Cd substituting for In in La4RhIn (C2/c) (1 in 4) was studied in HSE, where its D(E) averaged from about 0.4 eV below to about 0.4 eV above E<sub>F</sub> equals 0.801 states/eV per atom.
Within DFT-LDA, a (110)-oriented AgCu<sub>2</sub>Al surface (P4mm, No. 99) (6.5 Å thin film) (remark: doubtful: it includes the strain energy of another functional's geometry) is found to have a specific surface energy of 1.42 J/m2.
Within r²SCAN, Sn2Pt3S2Se8 (P3m1) is found to have a D(E) averaged from about 0.4 eV below to about 0.4 eV above E<sub>F</sub> of 0.114 states/eV per atom.
Within GGA-PBEsol, the point defect In<sub>Zn</sub> in BaZnSe<sub>2</sub> (P4<sub>2</sub>/m, No. 84) (1/8 substitution) is found to have a substitution energy E<sub>sub</sub> of 1.69 eV.
Within WC, Hf2Nb2Ti3C7 (R-3m) is found to have a D(E) averaged from about 0.4 eV below to about 0.4 eV above E<sub>F</sub> of 0.225 states/eV per atom.
a (110)-oriented Ba<sub>2</sub>SrZn surface (P4mm, No. 99) (5.7 Å thin film) was studied in vdW-DF2, where its work function φ equals 2.81 eV.
AgBC<sub>4</sub>P<sub>2</sub>N<sub>2</sub> (Cmm2, No. 35) was studied in TPSS, where its CBM effective mass equals 2.68 m_e.
Within HSE, a (100)-oriented CdO surface (I4/mcm, No. 140) (7.6 Å thin film) is found to have a calculated band gap E<sub>g</sub> of 1.36 eV. Experiment gives bulk CdO (Fm-3m) a band gap of 0.8 eV.
Within HISS, GdMnSb2O8 (P2) (remark: doubtful: the cell and its end members may not have kept one structure) is found to have an enthalpy of mixing ΔH<sub>mix</sub> from the P2/c end members GdSbO<sub>4</sub> and MnSbO<sub>4</sub> of 60.30 meV per atom.
a (110)-oriented Ti<sub>4</sub>MoNi surface (P4/mmm, No. 123) (8.7 Å thin film) was studied in GGA-PBEsol, where its D(E) averaged from about 0.2 eV below to about 0.2 eV above E<sub>F</sub> equals 1.354 states/eV per atom.
Zr5Ni3 (P-4m2) was studied in GGA-PBEsol, where its mean atomic volume equals 17.3 Å³ per atom.
RuRhNi<sub>3</sub> (Cm, No. 8) was studied in PET-OMat-S (machine-learned potential), where its G<sub>VRH</sub> equals 102.6 GPa, its VRH-averaged elastic modulus E equals 267.0 GPa, its highest Gamma-point phonon wavenumber of the calculated cell equals 252.3 cm-1, its ν<sub>VRH</sub> equals 0.301, its longitudinal acoustic velocity (polycrystalline average) equals 5.868 km s⁻¹ and its polycrystalline transverse sound velocity equals 3.129 km s⁻¹.